DFT results

Q: What does MS1 give for substitutional Li on the Si site (Li(Si)) (site 3 of 5) in 15R-silicon carbide (No. 160) (1 in 35)?
A: The total spin moment per cell is 3 μ_B and the largest atomic spin magnetic moment is 0.290 μ_B.

Task: estimate the r²SCAN+SOC result for the neutral Ta vacancy (V(Ta)) (site 2 of 2) in Nb2Ta4HfC7 (No. 12) (28-atom cell, from the pure elements) (remark: doubtful: it includes the strain energy of another functional's geometry).
Answer: E_f 4.4 eV

Q: What does DFT (r2SCAN) give for Cd3S2Te (No. 15)?
A: The cell volume per atom is 23 Å³/atom.

Task: estimate the vdW-DF2 result for substitutional P on the N site (P(N)) (site 4 of 4) in Ti2ZrN3 (No. 164) (1 in 24).
Answer: electronic density of states near the Fermi level (within about 0.4 eV) 0.420 states/eV per atom

Task: estimate the DFT (r2SCAN) result for the neutral Ga vacancy (V(Ga)) in GaCuZr (No. 44) (24-atom cell).
Answer: average outward displacement of the defect's nearest neighbors -0.040 Å and maximum host-atom displacement 0.186 Å

Task: estimate the rVV10 result for Al substituting for Sn in MoReSn2S8 (P-6m2) (12.5% Al).
Answer: electronic density of states near the Fermi level (within about 0.4 eV) 0.276 states/eV per atom

Task: estimate the PBEsol+DMFT result for Mn2YB2 (No. 139).
Answer: max. long-lived d moment (PM state) 1.109 μ_B and maximum equal-time d-shell moment 2.214 μ_B

Task: estimate the hybrid DFT (HSE06) result for Tl3Lu5 (No. 193).
Answer: electronic density of states near the Fermi level (within about 0.4 eV) 0.700 states/eV per atom

Task: estimate the PET-OMAD-S (machine-learned potential) result for CuGe2As3 (No. 44).
Answer: cell volume per atom 22 Å³/atom

Q: What does hybrid DFT (HSE06) give for the neutral Zn vacancy (V(Zn)) (site 2 of 3) in Zn3MgO4 (No. 9) (32-atom cell)?
A: The computed max. energy gap near E_F is 1.691 eV, the computed occupied-unoccupied gap is 0.253 eV, the total spin moment per cell is 2 μ_B and the largest atomic spin magnetic moment is 0.472 μ_B.
Experiment gives Mg0.25Zn0.75O (alloy, wurtzite, P63mc) a band gap of 3.8 eV (film, 300 K, optical absorption).

Task: estimate the DFT-PBEsol result for CaZrIr2 (P4/mmm) (remark: without LO-TO splitting).
Answer: highest Γ-point phonon frequency 261 cm-1

Task: estimate the hybrid DFT (HSE06) result for a rhombohedral barium bismuthate(11-20) slab (12.4 Å film).
Answer: computed E_g^dir 2.346 eV

Task: estimate the DFT-PBEsol result for a Ni3Pt2Fe2(1 0 0) slab (No. 12) (8.1 Å film).
Answer: magnetization M 1.2 μ_B/atom

Q: What does DFT-PBEsol give for Sb substituting for Sn (site 2 of 3) in Sn3Ge2 (F222) (1 in 18)?
A: The energy of substitution is 0.5 eV.

Task: estimate the hybrid DFT (HSE06) result for YBa2S3 (No. 164) (remark: doubtful: it includes the strain energy of another functional's geometry).
Answer: ΔH_f -2.2 eV per atom

Task: estimate the r²SCAN+rVV10 result for anti-CdI2-type dititanium oxide (No. 164).
Answer: electronic density of states near the Fermi level (within about 0.4 eV) 0.357 states/eV per atom

Q: What does HISS give for the (110) surface of Y3CuO6 (P-1) (8.6 Å film)?
A: The conduction band minimum below the vacuum level is 4.1 eV.

Q: What does DFT-PBEsol give for an Al2CuPd6(0 0 1) slab (No. 69) (12.1 Å film)?
A: The specific surface energy is 1.8 J/m2.

Q: What does HSEsol give for a Zn2CdSeTe2(1 0 0) slab (No. 119) (8.6 Å film)?
A: The computed E_g^dir is 2.089 eV.

Q: What does DFT-PBEsol give for substitutional Al on the Fe site (Al(Fe)) in CuFeTa4 (No. 124) (1 in 4)?
A: The electronic density of states near the Fermi level (within about 0.4 eV) is 0.971 states/eV per atom.

Task: estimate the DFT (LDA) result for an ultrathin sheet of ZrHfSSe3 (No. 8) (2 layers).
Answer: conduction band minimum below the vacuum level 5.5 eV

Task: estimate the DFT (r2SCAN) result for the neutral Sn vacancy (V(Sn)) (4-fold site) in Sn3ZnPt4Ca2 (No. 115) (30-atom cell, from the pure elements).
Answer: E_f 2.2 eV

Q: What does hybrid DFT (HSE06) give for substitutional F on the O site (F(O)) in LiH2OCl (No. 51) (1 in 8)?
A: The computed max. energy gap near E_F is 6.131 eV and the computed occupied-unoccupied gap is 0.000 eV.

Q: What does hybrid DFT (HSE06) give for WZrN2 (No. 174)?
A: The computed band-gap energy is 0.0 eV.

Task: estimate the DFT (r2SCAN) result for the (110) surface of Sr4Mg3 (I4/mmm) (8.6 Å film).
Answer: specific surface energy 0.4 J/m2

Task: estimate the DFT-PBEsol result for a thin (100)-oriented layer of Ga3Mn2Ti (about 8 Å thick ({110} on the underlying tetragonal axes), with Sn for the outermost Ga).
Answer: magnetization M 0.8 μ_B/atom

Task: estimate the r²SCAN+rVV10 result for substitutional C on the N site (C(N)) (site 3 of 4) in ZrHf6N7 (No. 12) (1 in 21).
Answer: electronic density of states near the Fermi level (within about 0.4 eV) 0.289 states/eV per atom

Q: What does hybrid DFT (HSE06) give for neutral antisite Se on the S sublattice (Se(S)) (site 1 of 3) in Pb2SSe (No. 6) (24-atom cell)?
A: The computed max. energy gap near E_F is 0.605 eV and the computed occupied-unoccupied gap is 0.605 eV.
Experimentally, undoped PbS0.5Se0.5 (alloy, Fm-3m) has a band gap of 0.33 eV (300 K).

Q: What does DFT-PBEsol give for substitutional Rh on the Cu site (Rh(Cu)) in L12 Cu3Au (4.17% Rh)?
A: The electronic density of states near the Fermi level (within about 0.4 eV) is 0.316 states/eV per atom.

Task: estimate the hybrid DFT (HSE06) result for Cu2PdLa5 (No. 69).
Answer: electronic density of states near the Fermi level (within about 0.4 eV) 0.983 states/eV per atom

Q: What does DFT (LDA) give for neutral antisite Pt on the Te sublattice (Pt(Te)) (site 1 of 2) in Pt5Se6Te4 (No. 2) (30-atom cell)?
A: The electronic density of states near the Fermi level (within about 0.4 eV) is 0.296 states/eV per atom.

Q: What does hybrid DFT (HSE06) give for nickel pyrovanadate (No. 5)?
A: The total spin moment per cell is 12 μ_B and the largest atomic spin magnetic moment is 1.743 μ_B.